gallium tantalum nitride (GaTa<sub>3</sub>N<sub>4</sub>) (Pm-3m) by r2SCAN, from the optical spectrum -> free-carrier plasma frequency ω<sub>p</sub> 8.76 eV
X1-erbium monosilicate by r²SCAN (remark: 4f moments left out) -> total magnetic moment per atom 0.00 μB per atom
AgIn<sub>3</sub>P<sub>2</sub>Te<sub>2</sub> (P-4m2) by HSE -> calculated band gap 0.71 eV
AgInSeS (I2<sub>1</sub>2<sub>1</sub>2<sub>1</sub>) by r2SCAN, of the electrons alone, at long wavelengths -> Δn 0.016, index of refraction 2.717
SmCo₂Ge₂ (I4/mmm) by GGA-PBEsol -> enthalpy of formation -0.67 eV per atom
calcium magnesium sulfide (CaMgS<sub>2</sub>) (R-3m) by r²SCAN -> maximum directional lattice thermal conductivity at 300 K from the Boltzmann transport equation with r2SCAN 10.54 W/m·K
lanthanum nickel silicide (LaNi<sub>3</sub>Si<sub>2</sub>) (P6<sub>3</sub>/mmc) by r2SCAN with the coupling to phonons -> r2SCAN Sommerfeld coefficient 12.85 mJ/(mol K²)
Cr2SiB2 (Cmmm), (061) surface, no spin by r²SCAN -> electron work function 4.66 eV
Pb5V3O12 (P63/m) by HSE -> calculated band gap 1.32 eV
Ca-Ni-Sn compound CaNiSn<sub>3</sub> (Cmmm) by r²SCAN -> enthalpy of formation -0.41 eV per atom
tetradymite (Bi<sub>2</sub>Te<sub>2</sub>S) (R-3m) by r2SCAN+D4 -> atomic volume 32.3 A^3/atom [lab value: volume 32.48 Å³/atom (diffraction)]
hafnium titanium nitride (HfTi<sub>2</sub>N<sub>2</sub>) (Immm) by r²SCAN -> frequency of the highest optical mode at q = 0 neglecting LO–TO splitting 595 1/cm, frequency of the lowest-lying optical mode 152 1/cm, r.m.s. frequency √⟨ω²⟩ of the vibrational modes 396 1/cm
scandium titanium oxide (Sc<sub>2</sub>TiO<sub>5</sub>) (Pnma) by r²SCAN -> atomic volume 11.1 A^3/atom
kotulskite (PdTe) (P63/mmc) by r2SCAN, from the optical spectrum -> free-carrier plasma frequency ω<sub>p</sub> 5.77 eV
Sc<sub>2</sub>CS (R-3m) by r²SCAN (remark: without scattering by electrons) -> κ<sub>L</sub> along a at 300 K (BTE, r2SCAN) 18.83 W/m·K, lattice thermal conductivity along the b axis at 300 K (BTE, r2SCAN) 18.83 W/m·K, lattice thermal conductivity along [001] at 300 K obtained by solving the BTE with r2SCAN force constants 15.49 W/m·K, directionally averaged lattice thermal conductivity κ<sub>l</sub> at 300 K for a monoisotopic composition (Peierls–Boltzmann equation, r2SCAN) 17.92 W/m·K, maximum directional lattice thermal conductivity at 300 K from the Boltzmann transport equation with r2SCAN 18.83 W/m·K
calcium gallium nitride (CaGa<sub>2</sub>N<sub>2</sub>) (R-3m) by phonons at Γ and the response to a field (r2SCAN) -> static dielectric constant ε<sub>s</sub> (AMSET input) 15.2, effective polar optical phonon energy 75 meV